HfAs₂ (hafnium diarsenide) in P4/nmm, no. 129 by SevenNet-l3i5 (machine-learned potential) => C44 22.41 GPa, Poisson's ratio (Voigt–Reuss–Hill average) 0.346, longitudinal sound speed in the polycrystalline material 4.042 km s⁻¹, polycrystalline shear wave velocity 1.962 km s⁻¹, Debye temperature from elastic constants 246.0 K
K₄Na₃LiS₂Se₂ in Fmm2, no. 42 by r2SCAN meta-GGA => mean Na–neighbor distance (4 nearest neighbors) 2.818 Å
Co₄ZrTaSi₄ in Cmmm, no. 65 by r2SCAN meta-GGA => formation enthalpy -0.59 eV per atom
GeSiC in Imm2, no. 44, -1.5% uniaxial strain along [100] by r2SCAN meta-GGA => computed electronic band gap 0.00 eV
B₂Si₃GeP₂ in C2, no. 5 by MACE-MPA-0 (machine-learned potential) => longitudinal sound speed in the polycrystalline material 7.602 km s⁻¹, polycrystalline shear wave velocity 4.131 km s⁻¹, Debye temperature from elastic constants 551.2 K
AgCuGa₂O₄ in P6̄m2, no. 187 by HSE06 hybrid DFT => frequency of the lowest Γ-point optical mode (negative values denote imaginary frequencies) 43.11 cm^-1
Zn₄SnTe₅ in I4/mmm, no. 139 by HSE06 hybrid DFT => DOS within ~0.2 eV of E_F 0.215 states/eV per atom
YGaAl₂N₄ in Pmm2, no. 25 by r2SCAN meta-GGA => unit-cell edge length a 3.266 Å, lattice constant b 6.659 Å, cell parameter along the c axis 4.529 Å, ρ 4.529 g/cc, average nearest-neighbor distance 1.960 Å, shortest bond length from Al to its first coordination sphere 1.913 Å
Ca₂ThTe₃S in Amm2, no. 38 by DFT (PBEsol) => bulk elastic modulus 31 GPa
MgLu₂RhO₆ in R3̄, no. 148 by DFT (PBEsol) => computed electronic band gap 0.00 eV
SiS₂ (silicon(IV) sulfide) in P2₁/c, no. 14 by SevenNet-l3i5+D3(BJ) (machine-learned potential) => mean atomic volume 22.3 A^3/atom [experimental value: SiS2 (I-42d): volume = 21.34 Å³/atom (diffraction)]
KIrTe₂ in P3̄m1, no. 164 by HSE06 hybrid DFT => computed electronic band gap 1.55 eV
ordered AlP₀.₅As₀.₅ in C2/m, no. 12, on the lattice of Ga2PAs by TPSSh => computed electronic band gap 0.90 eV
Y₂ZnIn₃ in Cm, no. 8, on the lattice of Ca2ZnIn3 by BEEF-vdW => DOS within ~0.2 eV of E_F 0.574 states/eV per atom
Ta2CuAl in I4/mmm by DFT (PBEsol) => DOS within ~0.2 eV of E_F 0.451 states/eV per atom, mean magnitude of the group velocity on the Fermi surface 5.312 10⁵ m/s, Hill-averaged shear modulus G_H 67.23 GPa, Young's modulus (Voigt–Reuss–Hill average) 179.3 GPa, C11 221.6 GPa, C12 188.4 GPa
SrV₂PdS₈ in P3̄, no. 147 by DFT (PBEsol) => bulk elastic modulus 43 GPa